First-principles data

Crystal  Symmetry  Case  expt.  Theory  Remark  Volume [Å3/atom]
tetragonal lanthanum dicarbide  I4/mmm  +1.6% [001] uniaxial strain  unstrained LaC2 (I4/mmm): volume = 16.95 Å³/atom (diffraction)  DFT-r2SCAN  -  17.3
SnAlSr  P6₃/mmc  -  -  DFT-r2SCAN  -  28.8
ordered Sn₀.₃₇₅Si₀.₆₂₅  Pmm2  -  -  PET-OMat-S (machine-learned potential)  -  25.7
Co₃Mn₅  I4/mmm  -  -  MACE-MPA-0 (machine-learned potential)  -  10.8
Sn₂Ni₃Mn₃  Amm2  -  -  SevenNet-l3i5 (machine-learned potential)  -  13.7
GaIn₃PAs₃  Pmm2  -  -  PET-OMat-S (machine-learned potential)  -  27.4
SnSi₅Ge₆  Cm  +0.5% [010] uniaxial strain  -  DFT-PBEsol  -  22.5
SnPb₂Se₃  P-3m1  -  -  SevenNet-0 (machine-learned potential)  -  29.3
PtLi  Pm-3m  -  PtLi (P-6m2): volume = 13.62 Å³/atom (diffraction)  SevenNet-l3i5 (machine-learned potential)  -  12.7
PbNi₂Co₂Ge  P3m1  under 5 GPa  -  CHGNet 0.3.0 (machine-learned potential)  doubtful: it relaxed to a cell whose proportions differ from the given one's by over 8%  13.7
InAlO3  P63/mmc  -  -  PBE+D3  -  11.3
WTi₂HfN₄  P3m1  under 4.5 GPa  -  PET-OMAD-S (machine-learned potential)  -  9.8
ordered In₀.₅Al₀.₅P  R3m  under 8 GPa  -  DFT-PBEsol  -  20.9
Fe6TeSe5  R3  at 2 GPa  -  PET-OMat-S (machine-learned potential)  doubtful: it relaxed to a cell whose proportions differ from the given one's by over 8%  15.9
C54 TiSi2  Fddd  +3% biaxial strain in the (001) plane  unstrained TiSi2 (Fddd): volume = 14.14 Å³/atom (diffraction)  DFT-r2SCAN  -  14.7
monoclinic Cr₃Se₄  -  -1% [010] uniaxial strain  -  MACE-MPA-0 (machine-learned potential)  -  20.1
ordered Ga₀.₂₅Al₀.₇₅N  P-43m  -  -  LAK  -  10.8
CuSbF₄  Cmmm  under 6 GPa  -  SevenNet-l3i5 (machine-learned potential)  doubtful: it relaxed to a cell whose proportions differ from the given one's by over 8%  14.0
AlSb  F-43m  -0.8% uniaxial strain along [110]  unstrained AlSb (F-43m): volume = 28.86 Å³/atom (diffraction)  DFT-PBE  -  29.9
SnGe2Se3  C2/m  +0.75% biaxial strain in the (010) plane  -  DFT (LDA)  -  22.8
rutile germania  -  under 8 GPa  GeO2 (P42/mnm) at ambient pressure: volume = 9.21 Å³/atom (diffraction)  MACE-MPA-0 (machine-learned potential)  -  9.4
CdHgBe2S4  P3m1  -0.75% uniaxial strain along [0001]  -  PBE+rVV10L  -  19.7
PdPtSi₂  P2₁/m  biaxial ε∥ = -2%, (010) plane  -  PET-OMat-S (machine-learned potential)  -  15.0
GeSi₅  P3m1  -  -  PET-OMat-S (machine-learned potential)  -  20.9